First-principles data

| formula | space group | case | experiment | method | remark | result |
|---|---|---|---|---|---|---|
| TiO₂ | P4₂/nmc, no. 137 | - | - | r2SCAN | doubtful: the cell is unstable against strain in DFT | elastic stiffness coefficient c11 275.8 GPa; elastic stiffness coefficient c12 363.7 GPa; elastic stiffness coefficient c13 66.06 GPa; elastic stiffness coefficient c33 171.9 GPa; elastic stiffness coefficient c44 -144.2 GPa |
| InAl₃P₂As₂ | Pmm2, no. 25 | -1.5% biaxial strain in the (010) plane | - | PBE | - | electron effective mass m* 0.31 m₀ |
| B1 InN | - | - | InN (P63mc): volume 15.39 Å³/atom (diffraction) | PBE+rVV10L | - | average volume per atom 12.9 Å3/atom |
| TiWO₅ | I4mm, no. 107 | - | - | PBE | - | calculated Eg 0.73 eV |
| LaTaO₄ | P4̄m2, no. 115 | on the lattice of YTaO4 | - | HSE06@PBE | - | calculated Eg 3.30 eV |
| LiCuBr₂ | Pmn2₁, no. 31 | - | - | HSEsol | - | calculated minimum direct band gap 3.061 eV |
| In₂S₂Se | Cc, no. 9 | -3% biaxial strain in the (001) plane | - | PBEsol | - | distance from sulfur to the furthest atom in its first coordination sphere 2.758 Å; ε⊥ (normal to the (001) plane) 3.010 % |
| Ag2AuSn | Fm-3m | on the lattice of Ag2NiSn | - | PBE | - | mean nearest-neighbour distance 2.822 Å; Au-site bond length averaged over the 8 nearest neighbours 2.822 Å |